First-principles data

HSE06@PBE predicts that Mo2S3Se [Pmn21] has a calculated lowest direct band-gap energy E_dir of 1.771 eV.
DFT-HSE06 gives a sheet of Bi4SeTe5 [P2/m] (1 layer) a calculated lowest direct band-gap energy E_dir of 1.770 eV.
DFT-PBE predicts that the (100) surface of α-cristobalite silica [P43212, tetragonal] (7.6 Å thin film) has a calculated lowest direct band-gap energy E_dir of 5.686 eV. Experimentally, bulk SiO2 (P42/mnm) has an optical gap of 8.75 eV (single crystal, 290 K, optical absorption threshold).
DFT-r2SCAN predicts that the (010) surface of magnesium zinc oxide MgZn2O3 [Cmc21, orthorhombic] (17.0 Å thin film) has a calculated lowest direct band-gap energy E_dir of 2.146 eV. Experiment gives MgZn2O3 (alloy, P63mc) a band gap of 3.99 eV (film, optical transmission).
SCAN gives rubidium germanium chloride [P21/m, monoclinic] a calculated lowest direct band-gap energy E_dir of 3.948 eV. As measured, it has an optical gap of 3.9 eV (powder, UV-visible absorption edge).
DFT-PBE predicts that a free-standing 2D crystal of BiSbTe3 [P2/m, monoclinic] (1L) has a calculated lowest direct band-gap energy E_dir of 1.030 eV.
HSE06@PBE gives the (110) surface of ZrGeTe4 [Cmc21, orthorhombic] (11.5 Å thin film) a calculated lowest direct band-gap energy E_dir of 1.116 eV.
HSEsol gives a free-standing 2D crystal of magnesium indium selenide [R-3m, rhombohedral] (2L) a calculated lowest direct band-gap energy E_dir of 1.321 eV.
non-SCC DFTB+LJ (tight binding) predicts that a free-standing 2D crystal of 3R-molybdenum disulfide (3L) has a calculated lowest direct band-gap energy E_dir of 2.197 eV.
HSE06@PBE predicts that a sheet of BiSbSeTe2 [R3m] (3 layers) has a calculated lowest direct band-gap energy E_dir of 0.511 eV.
DFT-PBE predicts that lithium zirconium nitride [P-3m1, trigonal] has a calculated lowest direct band-gap energy E_dir of 2.401 eV.
DFT-PBE predicts that the (11-20) surface of indium gallium aluminum phosphide InGaAl2P4 [P3m1, trigonal] (3.9 Å thin film) has a calculated lowest direct band-gap energy E_dir of 2.220 eV.